DFT-PBEsol gives ScHf4Cu (P4/mmm) an elastic modulus C33 of 112.3 GPa, an elastic modulus C44 of 58.08 GPa, an orientationally averaged unscreened plasma frequency of 3.217 eV, an ab-plane unscreened plasma frequency of 3.504 eV, a bare c-axis plasma frequency ω_p,c of 2.548 eV and a directionally averaged resistivity–mean free path product of 14.22 10⁻¹⁶ Ω m². DFT-HSE06 predicts that CdZn4Se4Te (R3m) has a calculated band-gap energy of 0.7 eV. DFT-PBEsol gives linzhiite (FeSi2) a volume per atom of 12 A^3/atom. Experimentally, FeSi2 (P4/mmm) has a volume of 12.47 Å³/atom (diffraction). PET-MAD-S 1.6+D3(BJ) (machine-learned potential) gives Mg2HgZn2Se5 (I-4m2) an elastic modulus C44 of 27.89 GPa, a Hill-averaged Poisson ratio of 0.334, an aggregate compressional wave velocity V_P of 3.976 km/s, a polycrystalline transverse sound velocity of 1.985 km/s and a Debye temperature (elastic) of 226.7 K. MACE-MPA-0 (machine-learned potential) predicts that TaNbAs4 (Cm) (+3% uniaxial deformation along [001]) has a min. optical phonon freq. at Γ (imag. as negative) of 113.7 1/cm. DFT-r2SCAN predicts that HfZrHg2 (P4mm) has a volume per atom of 21 A^3/atom. HISS predicts that Ta5Mo (C2/m) has an average DOS within approximately ±0.2 eV of the Fermi level of 0.724 states/eV per atom. DFT-PBEsol gives Sc6Co3IrSn2 (I4mm) a volume per atom of 17 A^3/atom. DFT-PBEsol predicts that TaNbMn (Imma) has a min. optical phonon freq. at Γ (imag. as negative) of 75.88 1/cm. DFT-r2SCAN gives Au4SnGe3As4 (P1) an ω_max(Γ) of the simulation cell of 255.4 1/cm and an energy relative to the composition-weighted average of AuSnAs and AuGeAs in their C2 forms of 7.855 meV per atom. PET-OMat-S (machine-learned potential) gives MgIr2Sn2 (P-3m1) (biaxially strained by +1.5% in the (11-20) plane) an E_strain of 5.338 meV per atom and a mean in-plane stress (negative in compression) of 2.864 GPa. DFT-PBEsol gives Sr8Sb3As (Amm2) a bulk modulus B of 31 GPa. DFT-PBEsol gives YTiAu2Ge2 (P3m1) a bulk modulus B of 112 GPa. DFT-HSE06 predicts that TaRuAgNi (Pmmm) has an average DOS within approximately ±0.2 eV of the Fermi level of 0.156 states/eV per atom and a ⟨v_F⟩ of 4.441 10⁵ m/s. DFT-PBEsol gives NbVMo2 (Fm-3m) a volume per atom of 15 A^3/atom. OFR2 predicts that NaHg2AlS4 (I-42m) has a volume per atom of 24 A^3/atom. revM11 predicts that CdZnPbO4 (Imma) has a calculated smallest direct gap of 6.461 eV. DFT-HSE06 predicts that Cu2CdSnSeTe3 (Cm) (+1.5% uniaxial deformation along [010]) has a calculated smallest direct gap of 0.647 eV, an E_strain of 1.171 meV per atom and a uniaxial stress (tension positive) of 0.862 GPa. BEEF-vdW predicts that HfSiS4 (I41/amd) has a volume per atom of 21 A^3/atom. DFT-r2SCAN gives Cs2BrClF4 (P2/m) an average high-frequency dielectric constant of 2.225 and a directionally averaged long-wavelength refractive index of 1.492. DFT-PBEsol gives Na2FeBr4 (Cmmm) a magnetic moment per atom of 0.6 μB per atom. DFT (LDA) gives Mg2ZrIn5 (C222) (remark: doubtful: it includes the strain energy of another functional's geometry) an energy relative to the composition-weighted average of MgZr3 and MgIn3 in their I4/mmm forms of -81.22 meV per atom. r2SCAN-L predicts that HfZrCoNi (Amm2) has a formation energy per atom of -0.4 eV/atom. DFT-PBEsol gives WNb (P42/mmc) (lattice parameters set to WMo values) an ab-plane electron-phonon resistivity at 300 K of 41.01 micro-ohm cm, a 300 K lattice-scattering resistivity along c of 49.54 micro-ohm cm, a λ_ep of 0.580 and an electronic mean free path ℓ at 300 K of 3.040 nm.